First-principles data

PBEsol predicts that Ag$_2$CuInS$_4$ (I$\bar{4}$2m) (+0.8% equibiaxial strain in (001)) has a strain energy E$_s$ of 0.417 meV/atom and a mean biaxial stress (tension positive) of 0.366 GPa.

HSE06 gives CdZnSSe (P63mc) (+2% biaxial strain in the (10-10) plane) a calculated smallest direct gap of 2.040 eV, a strain energy E$_s$ of 5.320 meV/atom and a mean biaxial stress (tension positive) of 1.919 GPa. In experiments on Cd0.5Zn0.5S0.5Se0.5 (wurtzite, P63mc), the band gap is 2.43 eV (film, 300 K, optical transmission).

LDA gives V2B (I4/mcm) (at 10 GPa) an atomic volume of 10 Å³ per atom.

PBEsol predicts that ZrIr$_6$Al (P4/mmm) has an atomic volume of 15 Å³ per atom.

MACE-MPA-0 (machine-learned potential) predicts that MnCdAl2 (I4/mmm) (remark: not the ground state) has an elastic stiffness constant C$_{44}$ of 14.29 GPa and a Poisson's ratio ν$_H$ in the Hill approximation of 0.356.

GFN1-xTB (tight binding) gives PbTe (lead telluride) (P6$_3$/mmc) (uniaxial [0001] strain of +2%) a strain energy E$_s$ of 2.224 meV/atom and a stress along the uniaxial loading direction (positive for tension) of 1.231 GPa.

LDA predicts that Zr$_3$Rh$_2$PdAl$_3$ (P$\bar{6}$2m) has a DOS within ~0.2 eV of E$_F$ of 0.502 states/eV per atom.

PET-OMat-S (machine-learned potential) gives Sr3PtIn3Sn2 (P-62m) an elastic stiffness constant C$_{44}$ of 32.56 GPa, a Poisson's ratio ν$_H$ in the Hill approximation of 0.287, an isotropic aggregate V$_P$ of 3.256 km s⁻¹, a shear sound speed (polycrystalline) of 1.781 km s⁻¹ and a θ$_D$ from the mean sound velocity of 193.3 K.

r2SCAN predicts that Ba$_2$PbMnO$_6$ (P$\bar{3}$m1) (FM configuration) has a net magnetic moment μ of 0.3 μB per atom.

r2SCAN gives MgNi4Zn3 (P4/mmm) (on the lattice of MgPd4Zn3) an average nearest-neighbour interatomic distance of 2.621 Å and a Ni-site bond length averaged over the 12 nearest neighbours of 2.746 Å.

r²SCAN+SOC gives GaBi$_4$Se$_7$ (P$\bar{3}$m1) a DOS within ~0.4 eV of E$_F$ of 0.259 states/eV per atom.

PBEsol gives B11 TiCu (under +1.5% shear between [110] and [001]) a DOS within ~0.2 eV of E$_F$ of 0.603 states/eV per atom, a ⟨v$_F$⟩ of 3.876 10⁵ m/s, a strain energy E$_s$ of 0.941 meV/atom and a σ$_{shear}$ of 1.450 GPa.

r2SCAN gives Ag$_2$HfS$_2$Se (C2/m) (remark: doubtful) a CBM effective mass of 2.14 m_0.

LDA predicts that C$_2$Cl$_4$N$_3$P (Cmcm) has a calculated band gap of 3.7 eV.

MACE-MPA-0 (machine-learned potential) predicts that InNi4 (Immm) (remark: doubtful: it relaxed to a cell whose proportions differ from the given one's by over 8%; without LO-TO splitting) has a highest phonon wavenumber at q = 0 (without LO–TO splitting) of 227 1/cm.

Stillinger-Weber (force field) gives Cd6S4SeTe (P3m1) an atomic volume of 27 Å³ per atom.